Crystal  Symmetry  Case  measured  Method  Remark  Result
cubic PbSnO3  Pm-3m  on the lattice of BaSnO3  unstrained PbSnO3 (Fd-3m): band gap = 2.8 eV (powder, UV-vis diffuse reflectance)  DFT (LDA)  -  calculated E_g (direct) 1.229 eV
Ni3Ag3Sn2  R3m  -  -  DFT-r2SCAN  doubtful: it includes the strain energy of another functional's geometry  ΔH_f 0.14 eV/atom
NbZrTi2Si4  Pm  -  -  MACE-MPA-0 (machine-learned potential)  without LO-TO splitting  highest-frequency Γ mode without LO–TO splitting 392 cm-1
BCT-ZnO  -  +0.5% biaxial strain in the (001) plane  -  PW91  -  energy relative to the unstrained structure 0.131 meV/atom; ⟨σ_∥⟩ (tension positive) 0.371 GPa